{"formula": "ordered Hf₀.₂₅Zr₀.₇₅Si", "sg": "Pmm2, #25", "xc": "GGA-PBEsol", "density of states within about 0.2 eV of the Fermi energy [states/eV per atom]": 0.419}
{"formula": "BaCrSTe", "sg": "Pmm2, #25", "xc": "r²SCAN", "density of states within about 0.2 eV of the Fermi energy [states/eV per atom]": 0.252, "spin polarization P close to the Fermi level [%]": 100, "maximum local spin moment [μ_B]": 3.785}
{"formula": "AgCoGaSb", "sg": "Pmn2₁, #31", "xc": "GGA-PBE", "density of states within about 0.2 eV of the Fermi energy [states/eV per atom]": 0.607}
{"formula": "AgAlCu", "sg": "Pmmm, #47", "xc": "r²SCAN", "density of states within about 0.2 eV of the Fermi energy [states/eV per atom]": 0.323, "mean magnitude of the group velocity on the Fermi surface [10⁵ m/s]": 9.576}
{"formula": "CuAuTe2", "sg": "R-3m", "case": "on the lattice of CuSbTe2", "xc": "LDA (VWN)", "density of states within about 0.2 eV of the Fermi energy [states/eV per atom]": 0.569, "mean magnitude of the group velocity on the Fermi surface [10⁵ m/s]": 7.607}
{"formula": "As₄Sn₃Zn₃", "sg": "P4̄2m, #111", "xc": "r²SCAN", "remark": "doubtful", "density of states within about 0.2 eV of the Fermi energy [states/eV per atom]": 0.224}
{"formula": "In4GaSb5", "sg": "R3m", "xc": "r²SCAN", "remark": "doubtful", "density of states within about 0.2 eV of the Fermi energy [states/eV per atom]": 0.021}
{"formula": "In₃Lu", "sg": "Pm3̄m, #221", "xc": "GGA-PBE", "density of states within about 0.2 eV of the Fermi energy [states/eV per atom]": 0.423, "Voigt–Reuss–Hill shear modulus [GPa]": 23.81, "isotropic Young's modulus in the Voigt–Reuss–Hill (VRH) scheme [GPa]": 62.59, "stiffness matrix element C11 [GPa]": 85.69, "stiffness matrix element C12 [GPa]": 41.50, "stiffness matrix element C44 [GPa]": 25.02}
{"formula": "BiK₂NbO₆", "sg": "P4/mmm, #123", "xc": "revTPSS", "remark": "doubtful", "density of states within about 0.2 eV of the Fermi energy [states/eV per atom]": 0.122}
{"formula": "HfSi3C2Ge2", "sg": "Pm", "xc": "r²SCAN", "density of states within about 0.2 eV of the Fermi energy [states/eV per atom]": 0.240}
{"formula": "TbAs", "sg": "Fm-3m", "case": "+0.5% uniaxial strain along [110]", "experiment": "unstrained TbAs (Fm-3m): ordered moment 7.7 μB (powder, for Tb, neutron diffraction)", "xc": "GGA-PBEsol", "density of states within about 0.2 eV of the Fermi energy [states/eV per atom]": 3.026, "mean magnitude of the group velocity on the Fermi surface [10⁵ m/s]": 0.481, "spin polarization P close to the Fermi level [%]": -95.65, "maximum local spin moment [μ_B]": 5.800, "elastic strain energy [meV/atom]": 0.139, "σ_uniaxial (tensile > 0) [GPa]": 0.529}
{"formula": "CoFe₃", "sg": "Pm3̄m, #221", "xc": "DFT-LDA", "remark": "doubtful", "density of states within about 0.2 eV of the Fermi energy [states/eV per atom]": 1.549, "mean magnitude of the group velocity on the Fermi surface [10⁵ m/s]": 3.278}
{"formula": "simple cubic elemental bismuth", "xc": "WC", "density of states within about 0.2 eV of the Fermi energy [states/eV per atom]": 0.551, "mean magnitude of the group velocity on the Fermi surface [10⁵ m/s]": 16.96}
{"formula": "NiAs-type nickel bismuthide", "case": "-1% uniaxial strain along [0001]", "xc": "GGA-PBEsol", "density of states within about 0.2 eV of the Fermi energy [states/eV per atom]": 0.634, "mean magnitude of the group velocity on the Fermi surface [10⁵ m/s]": 6.312, "elastic strain energy [meV/atom]": 0.540, "σ_uniaxial (tensile > 0) [GPa]": -1.004}
{"formula": "MgGeAs2", "sg": "P3m1", "xc": "GGA-PBEsol", "density of states within about 0.2 eV of the Fermi energy [states/eV per atom]": 0.285, "mean magnitude of the group velocity on the Fermi surface [10⁵ m/s]": 2.860}
{"formula": "1T-palladium ditelluride", "experiment": "melting point 1025 K", "xc": "r²SCAN", "density of states within about 0.2 eV of the Fermi energy [states/eV per atom]": 0.460, "mean magnitude of the group velocity on the Fermi surface [10⁵ m/s]": 6.545, "T_m [K]": 914.0}
{"formula": "rock-salt titanium(III) nitride", "sg": "Fm3̄m, #225", "experiment": "shear modulus 192 GPa (cubic), Young's modulus 440 GPa, C11 625 GPa (cubic), C12 165 GPa (cubic)", "xc": "r²SCAN", "density of states within about 0.2 eV of the Fermi energy [states/eV per atom]": 0.406, "mean magnitude of the group velocity on the Fermi surface [10⁵ m/s]": 7.311, "Voigt–Reuss–Hill shear modulus [GPa]": 199.1, "isotropic Young's modulus in the Voigt–Reuss–Hill (VRH) scheme [GPa]": 488.0, "stiffness matrix element C11 [GPa]": 613.9, "stiffness matrix element C12 [GPa]": 137.5}
{"formula": "BaCaNbO₆Zr", "sg": "F4̄3m, #216", "xc": "GGA-PBE", "density of states within about 0.2 eV of the Fermi energy [states/eV per atom]": 0.203}
{"formula": "Ag₅CuSb₂", "sg": "Pm, #6", "xc": "GGA-PBEsol", "density of states within about 0.2 eV of the Fermi energy [states/eV per atom]": 0.242}
{"formula": "ReSeTe", "sg": "P6̄m2, #187", "xc": "PBE+D3(BJ)", "density of states within about 0.2 eV of the Fermi energy [states/eV per atom]": 0.855, "spin polarization P close to the Fermi level [%]": 13.34, "maximum local spin moment [μ_B]": 0.536}
{"formula": "Mo₂N₄WZr", "sg": "P2/m, #10", "case": "-1.5% uniaxial strain along [010]", "xc": "LAK", "density of states within about 0.2 eV of the Fermi energy [states/eV per atom]": 0.454}
{"formula": "GePdPtSi", "sg": "Pm, #6", "case": "on the lattice of PdNiGeSi", "xc": "r²SCAN", "density of states within about 0.2 eV of the Fermi energy [states/eV per atom]": 0.242}
{"formula": "BaCrSb₂", "sg": "I4/mmm, #139", "xc": "GGA-PBE", "density of states within about 0.2 eV of the Fermi energy [states/eV per atom]": 0.730, "maximum local spin moment [μ_B]": 3.867}
{"formula": "MgTi", "sg": "Pm3̄m, #221", "xc": "GGA-PBE", "density of states within about 0.2 eV of the Fermi energy [states/eV per atom]": 0.876, "mean magnitude of the group velocity on the Fermi surface [10⁵ m/s]": 2.018, "Voigt–Reuss–Hill shear modulus [GPa]": 33.11, "isotropic Young's modulus in the Voigt–Reuss–Hill (VRH) scheme [GPa]": 86.08, "stiffness matrix element C11 [GPa]": 82.76, "stiffness matrix element C12 [GPa]": 66.26}
{"formula": "In₄Sn", "sg": "C2/m, #12", "case": "+0.75% biaxial strain in the (001) plane", "xc": "GGA-PBE", "density of states within about 0.2 eV of the Fermi energy [states/eV per atom]": 0.466, "half-trace of the in-plane stress tensor (compression negative) [GPa]": 0.544}
{"formula": "FeRu", "sg": "Pm3̄m, #221", "xc": "r²SCAN", "remark": "not the ground state", "density of states within about 0.2 eV of the Fermi energy [states/eV per atom]": 1.068, "mean magnitude of the group velocity on the Fermi surface [10⁵ m/s]": 3.170, "spin polarization P close to the Fermi level [%]": 72.72, "maximum local spin moment [μ_B]": 3.150}
{"formula": "CdNiSe₂", "sg": "R3m, #160", "case": "+1.6% biaxial strain in the (0001) plane", "xc": "GGA-PBE", "density of states within about 0.2 eV of the Fermi energy [states/eV per atom]": 0.719, "mean magnitude of the group velocity on the Fermi surface [10⁵ m/s]": 3.145, "spin polarization P close to the Fermi level [%]": -23.90, "maximum local spin moment [μ_B]": 0.761, "elastic strain energy [meV/atom]": 2.463, "half-trace of the in-plane stress tensor (compression negative) [GPa]": 1.272}
{"formula": "Bi₂MgZr", "sg": "R3̄m, #166", "xc": "GGA-PBEsol", "density of states within about 0.2 eV of the Fermi energy [states/eV per atom]": 0.432, "mean magnitude of the group velocity on the Fermi surface [10⁵ m/s]": 4.909}
{"formula": "chromium orthoniobate", "sg": "Cmmm, #65", "xc": "GGA-PBEsol", "density of states within about 0.2 eV of the Fermi energy [states/eV per atom]": 0.194, "spin polarization P close to the Fermi level [%]": 83.42, "maximum local spin moment [μ_B]": 2.677}
{"formula": "BiCoCuSn", "sg": "P3m1, #156", "case": "on the lattice of AuCuCoSn", "xc": "DFT-LDA", "density of states within about 0.2 eV of the Fermi energy [states/eV per atom]": 0.493, "mean magnitude of the group velocity on the Fermi surface [10⁵ m/s]": 5.986}
{"formula": "barium ferroniobate", "sg": "P4/mmm, #123", "case": "-3% biaxial strain in the (001) plane", "xc": "GGA-PBEsol", "remark": "not the ground state", "density of states within about 0.2 eV of the Fermi energy [states/eV per atom]": 0.214, "spin polarization P close to the Fermi level [%]": -48.20, "maximum local spin moment [μ_B]": 3.126, "elastic strain energy [meV/atom]": 24.70, "half-trace of the in-plane stress tensor (compression negative) [GPa]": -10.60}
{"formula": "ZrTiV2N4", "sg": "P2/m", "case": "+1.2% biaxial strain in the (001) plane", "xc": "GGA-PBE", "remark": "doubtful", "density of states within about 0.2 eV of the Fermi energy [states/eV per atom]": 0.566, "elastic strain energy [meV/atom]": 4.061, "half-trace of the in-plane stress tensor (compression negative) [GPa]": 5.763}